{"compound": "SrGeO3", "space_group": "P21/c", "measured": "SrGeO3 (Pm-3m): bulk modulus 203 GPa (powder, synchrotron X-ray diffraction at 22-55 GPa)", "method": "r2SCAN", "bulk modulus [GPa]": 52}
{"compound": "HgGeBr2", "space_group": "R3m, No. 160", "method": "r2SCAN+rVV10", "atomic volume [A^3/atom]": 30.7}
{"compound": "Ni2Rh5", "space_group": "I4/mmm, No. 139", "method": "r2SCAN", "formation enthalpy [eV atom⁻¹]": 0.03}
{"compound": "LaCuON", "space_group": "P4/nmm, No. 129", "method": "HSE06", "computed band gap [eV]": 0.00}
{"compound": "Mg4Pt2Zn", "space_group": "R-3m, No. 166", "method": "r2SCAN", "DOS at EF with SOC [per eV per atom]": 0.34, "cohesive energy with SOC [eV atom⁻¹]": 3.27}
{"compound": "Y2H2S", "space_group": "P-3m1, No. 164", "method": "r2SCAN", "Fermi-level density of states [per eV per atom]": 0.14}
{"compound": "SrSb2", "space_group": "Pnma, No. 62", "method": "r2SCAN+rVV10", "atomic volume [A^3/atom]": 32.0}
{"compound": "Ba2DyAg5S6", "space_group": "C2/m, No. 12", "method": "r2SCAN", "minimum Ag–S interatomic distance [Å]": 2.39, "minimum Dy–S interatomic distance [Å]": 2.77, "minimum Ba–S interatomic distance [Å]": 3.16}
{"compound": "LiTlTiTe3", "space_group": "P21/m, No. 11", "method": "r2SCAN+rVV10", "Vzz(Ti) [×10²¹ V/m²]": -1.14, "ηQ(Ti)": 0.40, "magnitude of e²qQ/h at the Ti site [MHz]": 6.78, "maximum titanium nuclear quadrupole resonance (NQR) frequency [MHz]": 1.43}
{"compound": "Tl2HfI2Cl4", "space_group": "C2/m, No. 12", "method": "r2SCAN+rVV10", "atomic volume [A^3/atom]": 31.4}
{"compound": "Ba2ScHfS6", "space_group": "Fm-3m", "method": "r2SCAN+rVV10", "Vzz(Ba) [×10²¹ V/m²]": 0.00, "Vzz(Sc) [×10²¹ V/m²]": 0.00, "Vzz(Hf) [×10²¹ V/m²]": 0.00, "Vzz(S) [×10²¹ V/m²]": -2.84, "ηQ(S)": 0.00, "magnitude of e²qQ/h at the S site [MHz]": 4.76}
{"compound": "Cs2NaSc3F12", "space_group": "R-3m, No. 166", "method": "r2SCAN", "density-of-states mass of conduction electrons [m_e]": 11, "electron effective density of states (Nc) at 300 K [cm⁻³]": 9.4e+20, "energy separation between the two lowest conduction bands [eV]": 0.00, "hole eff. mass [m_e]": 9.2, "hole density-of-states effective mass [m_e]": 16, "effective valence band density of states (300 K) [cm⁻³]": 1.7e+21}